Simulation summary

Task: estimate the PET-OMat-S (machine-learned potential) result for K2CaMgAs2 (P-4m2).
Answer: atomic volume 30.5 A^3/atom

Q: What does r2SCAN+rVV10 give for AgHg2AlTe4 (I-42m)?
A: The atomic volume is 32.4 A^3/atom.

Task: estimate the optPBE-vdW result for Mg$_{2}$SiO$_{4}$ (Fd$\bar{3}$m) (-1.2% (001) biaxial strain).
Answer: atomic volume 9.5 A^3/atom
As measured, unstrained Mg2SiO4 (Fd-3m) has a volume of 9.36 Å³/atom (diffraction).

Task: estimate the r2SCAN meta-GGA result for V$_{4}$Rh (I4/m).
Answer: atomic volume 13.2 A^3/atom

Task: estimate the MS0 result for NbP$_{2}$ (C2/m) (+2.4% [010] uniaxial strain).
Answer: atomic volume 16.2 A^3/atom

Task: estimate the EAM (force field) result for CoPd$_{2}$Ni (P4/mmm).
Answer: atomic volume 13.2 A^3/atom

Q: What does DFT (PBEsol) give for Hf$_{2}$W$_{2}$CN$_{2}$ (Imm2)?
A: The atomic volume is 11.9 A^3/atom.

Q: What does PET-OMat-S (machine-learned potential) give for Ti$_{2}$TaMo$_{3}$ (P4mm)?
A: The atomic volume is 16.3 A^3/atom.

Task: estimate the r2SCAN+rVV10 result for 1T-NbTe2 (P-3m1) (+0.75% uniaxial strain along [11-20]).
Answer: atomic volume 27.2 A^3/atom
In experiments on unstrained NbTe2 (C2/m), the volume is 26.20 Å³/atom (diffraction).

Task: estimate the r2SCAN meta-GGA result for Ba2NF (R-3m) (at 6 GPa).
Answer: atomic volume 20.9 A^3/atom

Task: estimate the DFT (PBEsol) result for Ga3AlBP5 (Imm2).
Answer: atomic volume 18.3 A^3/atom

Q: What does WC give for CaF2 (Fm-3m) (+1.5% uniaxial strain along [110])?
A: The atomic volume is 13.4 A^3/atom.
Experimentally, unstrained CaF2 (Fm-3m) has a volume of 13.59 Å³/atom (298 K, diffraction).

Task: estimate the PET-OMat-S (machine-learned potential) result for VRh (P2/m).
Answer: atomic volume 13.7 A^3/atom
When VRh (P4/mmm) is measured, the volume is 13.58 Å³/atom (diffraction).

Task: estimate the DFT (PBEsol) result for Ca$_{3}$ZnO$_{4}$ (Cmmm).
Answer: atomic volume 12.5 A^3/atom

Q: What does r2SCAN meta-GGA give for HfTiCN (R3m)?
A: The atomic volume is 11.0 A^3/atom.

Q: What does MACE-MPA-0 (machine-learned potential) give for TiNiGe (Pnma) (+1% [010] uniaxial strain)?
A: The atomic volume is 14.2 A^3/atom.